DFT results

According to rev-vdW-DF2, brucite-type H2CoO2 (-1.5% biaxial strain in the (0001) plane) has a net spin moment of 0.60 μB per atom.
At the PBE level, Mn4SiGe3 (R3) (-3% biaxial strain in the (11-20) plane) (remark: doubtful: the run may have ended in a false, metastable or unconverged electronic or spin state) shows a density of states N(E) averaged over approximately E_F ± 0.2 eV of 0.785 states/eV per atom, a spin polarization near the Fermi level of -28.39 %, a highest spin moment of any atom of 1.194 Bohr magnetons, an energy relative to the unstrained structure of 21.82 meV per atom and an average in-plane normal stress (+ tensile, − compressive) of -7.760 GPa.
At the PBE0 level, a sheet of GeBiInTe4 (-1% biaxial strain in its plane) (remark: doubtful) shows an electron affinity of 4.13 eV.
At the LDA level, cubic Cs3As (cesium arsenide) (Fm-3m) (at 2 GPa) shows a bulk modulus K of 28 GPa.
According to r2SCAN, monoclinic ordered Zr0.25Ti0.75Si2 (Cm) has a calculated energy band gap of 0.00 eV.
According to PBEsol, Cu2InAlTe4 (I-4) (+1.2% uniaxial strain along [110]) has a cell volume per atom of 28.2 Å³ per atom.
According to r2SCAN, trigonal CdAs2O6 (cadmium metaarsenate) (P-31m) (+2% biaxial strain in the (0001) plane) has a calculated direct gap E_g,dir of 2.624 eV.
According to PBEsol, monoclinic InLiO (C2/m) has a density of states N(E) averaged over approximately E_F ± 0.4 eV of 0.173 states/eV per atom.
According to PW91, V3GaO6 (R3) has a cell volume per atom of 20.5 Å³ per atom.
At the HSE06@PBE level, orthorhombic perovskite potassium niobate shows a calculated energy band gap of 4.02 eV.
At the rSCAN level, a sheet of MoSSe (-2% biaxial strain in its plane) shows an energy relative to the unstrained structure of 12.77 meV per atom and an avg. in-plane σ_2D (tension > 0) of -3.435 N/m.
At the PET-OMat-S (machine-learned potential) level, trigonal Hf3ZrNb2N6 (P3m1) (+2.4% biaxial strain in the (0001) plane) shows an energy relative to the unstrained structure of 14.59 meV per atom and an average in-plane normal stress (+ tensile, − compressive) of 8.458 GPa.
According to rev-vdW-DF2, monoclinic WMo3S4Te4 (Pm) (-1.5% biaxial strain in the (001) plane) has a cell volume per atom of 21.3 Å³ per atom.
At the rSCAN level, trigonal Cu2ScGaO4 (P-3m1) shows a cell volume per atom of 11.8 Å³ per atom.
According to LDA, cubic rubidium germanium iodide has a cell volume per atom of 38.2 Å³ per atom. In experiments on RbGeI3 (Pm-3m), the volume is 43.07 Å³/atom (diffraction).
At the PBEsol level, monoclinic WSiC2 (Cm) (-0.5% uniaxial strain along [100]) shows a cell volume per atom of 11.5 Å³ per atom.
According to PBEsol, orthorhombic ordered Sn0.1Ge0.9 (Imm2) has a cell volume per atom of 24.0 Å³ per atom.
According to PBE, a sheet of ordered W0.5Mo0.5S2 (+1.5% biaxial strain in its plane) has an energy relative to the unstrained structure of 6.328 meV per atom and an avg. in-plane σ_2D (tension > 0) of 2.397 N/m.
According to PBE, WMoO6 (Pmm2) has an a-axis lattice constant of 3.791 Å, a lattice constant b of 7.535 Å, a c-axis lattice parameter of 4.040 Å, a ρ of 5.407 g/cm3 and a mean nearest-neighbour distance of 1.824 Å.
According to PW91, hexagonal Hf2P (P-62m) has a density of states N(E) averaged over approximately E_F ± 0.2 eV of 0.668 states/eV per atom.
According to PBE, rhombohedral ordered Sn0.6Ge0.2Si0.2 (R3m) (-2% biaxial strain in the (0001) plane) (remark: doubtful) has an energy relative to the unstrained structure of 8.055 meV per atom.
At the optB86b-vdW level, hexagonal WAsBr (P-6m2) shows a density of states N(E) averaged over approximately E_F ± 0.4 eV of 0.530 states/eV per atom and an energy relative to the P63mc ordering of 157.7 meV per atom.
According to PBEsol, tetragonal TiNbRu4Al2 (P4/mmm) (-2% biaxial strain in the (001) plane) has a cell volume per atom of 13.7 Å³ per atom.
According to PBEsol, hexagonal SiO2 (silica) (P6_422) (-0.8% biaxial strain in the (0001) plane) has an energy relative to the unstrained structure of 0.865 meV per atom and an average in-plane normal stress (+ tensile, − compressive) of -1.148 GPa.